First-principles data

HSE06 gives NaLi2CuZrSe4 in P-42m a calculated E_gap of 3.10 eV.
HSE06 gives CsPbI3 (cesium lead iodide) in Pm-3m (at 2 GPa) a calculated E_gap of 1.02 eV.
PBEsol predicts that FeCo2Pt in Pmmm has a net magnetization of 1.56 μB/atom.
SCAN gives Ti2Co2NiSi4 in P3m1 (+1.5% biaxial strain in the (11-20) plane) a calculated E_gap of 0.00 eV.
PBE predicts that Ge2N2O in Cmc21 (+1% biaxial strain in the (001) plane, other dimensions held) has a strain energy of 1.736 meV per atom and an average in-plane normal stress (+ tensile, − compressive) of 1.938 GPa.
LDA gives Fe5Co2Ni3 in P2/m a net magnetization of 1.77 μB/atom.
LDA (VWN) predicts that BiSi3 in Im-3m (+2% biaxial strain in the (001) plane) has a calculated E_gap of 0.00 eV.
PBEsol gives Mn2ZnCoGe2 in P-6m2 a D_calc of 8.352 g/cc, an average nearest-neighbor distance ⟨dNN⟩ of 2.431 angstrom, a unit cell dimension a of 4.099 angstrom, a lattice parameter c of 5.185 angstrom and an average distance from the Zn site to its 11 nearest neighbors of 2.593 angstrom.
PBE gives ZrCr4N5 in R-3m a net magnetization of 1.03 μB/atom.
r2SCAN predicts that YPbPI2 in P-6m2 (at 2 GPa) has a calculated E_gap of 0.43 eV.
SevenNet-l3i5 (machine-learned potential) predicts that Cd4SnS3Te2 in I4mm (remark: doubtful: it relaxed to a cell whose proportions differ from the given one's by over 8%) has a lowest zone-center optical phonon frequency (negative if imaginary) of -57.58 cm-1.
As measured, IrSn2 (Fm-3m) has a volume of 21.22 Å³/atom (diffraction). SCAN predicts that IrSn2 in Fm-3m has an average volume per atom of 20.8 Å^3/atom.
In experiments on unstrained CdSnO3 (Pnma), the band gap is 3.0 eV (powder). vdW-DF-cx predicts that CdSnO3 (cadmium metastannate) in R32 (on the lattice of ZnSnO3) has a calculated E_gap of 0.97 eV.
PBEsol+SOC predicts that TiTa2NbC4 in P2/m has a density of states within about 0.2 eV of the Fermi energy of 0.329 states/eV per atom.
PBEsol gives AlNbO4 in P-4m2 (remark: doubtful: it includes the strain energy of another functional's geometry) an enthalpy of formation of -2.78 eV atom⁻¹.
PBEsol gives Fe2Co3MnNi2 in Pmmm a maximum local spin moment of 2.871 μ_B.